Within MACE-MPA-0 (machine-learned potential), ScHf3C2S2 [P3m1] is found to have a softest optical mode frequency at q = 0 (negative if unstable) of 64.12 1/cm. A bromine dopant on a tellurium site (site 2 of 5) in WMo3Se3Te5 [P1] (sublattice concentration 1/10) was studied in PBEsol (remark: doubtful), where its M_tot per cell equals 0.244 Bohr magnetons and its largest atomic spin magnetic moment equals 0.078 Bohr magnetons. Ni2CuAl2 [R3m] was studied in PBEsol, where its density of electronic states g(E) within roughly 0.2 eV on either side of the Fermi level equals 0.473 states/eV per atom, its G_Hill equals 59.91 GPa, its Young's modulus E in the Hill approximation equals 159.1 GPa, its C11 equals 234.2 GPa, its C12 equals 111.6 GPa and its C13 equals 94.24 GPa. The (100) surface of MnPdNiGa [I-4m2] (7.6 Å film) was studied in PBEsol, where its net magnetization equals 1.07 μB per atom. ScPt2Si [Cmcm] was studied in MS1, where its enthalpy of formation equals -1.19 eV/atom. The (11-20) surface of Co5Cu [P-6m2] (film thickness 7.4 Å) was studied in HISS (remark: doubtful: it includes the strain energy of another functional's geometry), where its specific surface energy equals 1.04 J m⁻². Within r2SCAN, the (110) surface of ScHfZn2 [Fm-3m] (film thickness 6.9 Å) is found to have a specific surface energy of 1.63 J m⁻². An oxygen dopant on a phosphorus site (site 4 of 4) in Nb8As3P5 [Amm2] (sublattice concentration 1/10) was studied in r2SCAN, where its energy of substitution equals -0.24 eV. In3GaAs4 [P3m1] was studied in HSE06, where its calculated widest band gap in the vicinity of the Fermi level equals 0.355 eV and its calculated HOMO-LUMO gap equals 0.355 eV. In the lab, In0.75Ga0.25As (alloy, F-43m) shows a band gap of 0.57 eV (12 K, band-to-band photoluminescence peak). BaCoSeSO8 [Cm] was studied in PET-OMat-S (machine-learned potential), where its bulk modulus equals 46 GPa. A lead dopant on an indium site in cadmium indium selenide [I41/amd] (sublattice concentration 1/8) was studied in HSE06, where its calculated HOMO-LUMO gap equals 0.000 eV. The (110) surface of ScZrIrAg [F-43m] (film thickness 4.7 Å) was studied in optB88-vdW (remark: doubtful: it includes the strain energy of another functional's geometry), where its specific surface energy equals 1.36 J m⁻². The (001) surface of Co2Ni [I41/amd] (20.7 Å film) was studied in BEEF-vdW, where its calculated band gap equals 0.00 eV. Within HISS, the (11-20) surface of ZrNi2Sn [P63/mmc] (film thickness 10.6 Å) is found to have a calculated band gap of 0.00 eV. In the lab, bulk ZrNi2Sn (Heusler, Fm-3m) shows a band gap of 0 eV (a metal, no gap). A zirconium dopant on a tantalum site (next to 4 Mo and 10 Ta) in Ta5Mo2 [R-3m] (20% Zr-doped) was studied in HSE06, where its density of electronic states g(E) within roughly 0.4 eV on either side of the Fermi level equals 0.729 states/eV per atom. A cobalt dopant on a platinum site (next to 5 Al and 7 Pt) in Pt5Al3 [Pbam] (sublattice concentration 1/20) was studied in PET-OMat-S (machine-learned potential), where its energy of substitution equals 0.88 eV.